{"compound": "CoIr₄Sc₅", "space_group": "P4/mmm", "method": "r²SCAN", "net moment [μB/atom]": 0.04}
{"compound": "Pd3Pt7", "space_group": "C2/m", "method": "r²SCAN", "net moment [μB/atom]": 0.24}
{"compound": "CeMn2Al10", "space_group": "Cmcm", "method": "r²SCAN", "net moment [μB/atom]": 0.00}
{"compound": "CuGaTi₂", "space_group": "P4/mmm", "method": "r²SCAN", "net moment [μB/atom]": 0.00}
{"compound": "Al₂CuIrNi₂Ti₂", "space_group": "P4̄m2", "method": "r²SCAN", "net moment [μB/atom]": 0.00}
{"compound": "Co₄Ga₃Sc₂", "space_group": "C2/m", "method": "r²SCAN", "net moment [μB/atom]": 0.00}
{"compound": "USCl9", "space_group": "P212121", "method": "r2SCAN+rVV10", "net moment [μB/atom]": 0.00}
{"compound": "Ag3RhCl8", "space_group": "C222", "method": "r2SCAN+rVV10", "net moment [μB/atom]": 0.00}
{"compound": "Ba4CaSn3O12", "space_group": "Im-3m", "method": "r²SCAN", "net moment [μB/atom]": 0.10}
{"compound": "Mn3FeIr4", "space_group": "Pmmm", "method": "r²SCAN", "net moment [μB/atom]": 0.06}
{"compound": "FeHf₂Rh", "space_group": "P4/mmm", "method": "r²SCAN", "net moment [μB/atom]": 0.20}
{"compound": "NaPuSSe", "space_group": "R3m", "method": "r²SCAN", "net moment [μB/atom]": 1.25}
{"compound": "Cr₄Se₈Zn", "space_group": "F4̄3m", "method": "r²SCAN", "net moment [μB/atom]": 0.77}
{"compound": "Sr2CdReO6", "space_group": "C2/m", "method": "r²SCAN", "net moment [μB/atom]": 0.00}
{"compound": "Br₅KMnZn", "space_group": "C2/c", "method": "r2SCAN+U+rVV10", "net moment [μB/atom]": 0.00}
{"compound": "CsNpO₆Pt", "space_group": "Imma", "method": "r²SCAN", "net moment [μB/atom]": 0.01}
{"compound": "Co₂NTa₄", "space_group": "Fd3̄m", "method": "r²SCAN", "net moment [μB/atom]": 0.43}
{"compound": "F₄HPu", "space_group": "Cmcm", "method": "r2SCAN+U", "net moment [μB/atom]": 0.00}
{"compound": "Cl₆CoMg₂", "space_group": "P3̄1m", "method": "r2SCAN+U+rVV10", "net moment [μB/atom]": 0.00}
{"compound": "C₈H₇CoN₃O₂S₂", "space_group": "P1̄", "method": "r2SCAN+rVV10", "net moment [μB/atom]": 0.00}
{"compound": "ScZnZr₂", "space_group": "P4mm", "method": "r²SCAN", "net moment [μB/atom]": 0.13}
{"compound": "Mg₂Rb₃S₆U", "space_group": "C2/m", "method": "r2SCAN+rVV10", "net moment [μB/atom]": 0.08}
{"compound": "YFeGe3", "space_group": "I4mm", "method": "r²SCAN", "net moment [μB/atom]": 0.11}
{"compound": "NiO₆SeZn₂", "space_group": "C2/c", "method": "r2SCAN+U", "net moment [μB/atom]": 0.20}
{"compound": "BMn", "space_group": "I4₁/amd", "method": "r²SCAN", "net moment [μB/atom]": 1.09, "experiment": "BMn (Pnma): saturation moment per atom = 0.9153 μB (polycrystal, 96.2% dense, 5 K, SQUID magnetometry)"}
{"compound": "Al₄CoPtRh₂", "space_group": "R3̄m", "method": "r²SCAN", "net moment [μB/atom]": 0.20}
{"compound": "FeH₂I₅", "space_group": "P2₁/m", "method": "r2SCAN+U+rVV10", "net moment [μB/atom]": 0.00}
{"compound": "CrTi₅", "space_group": "Cmmm", "method": "r²SCAN", "net moment [μB/atom]": 0.00}
{"compound": "CeK₄O₁₂Pu₃", "space_group": "P1̄", "method": "r²SCAN", "net moment [μB/atom]": 0.10}
{"compound": "BeCsS₄U", "space_group": "P2₁/m", "method": "r2SCAN+rVV10", "net moment [μB/atom]": 0.00}
{"compound": "AlCl₈Re", "space_group": "Cmcm", "method": "r2SCAN+rVV10", "net moment [μB/atom]": 0.20}
{"compound": "C₁₈Mn₁₃Y₁₀", "space_group": "I4̄3m", "method": "r²SCAN", "net moment [μB/atom]": 0.12}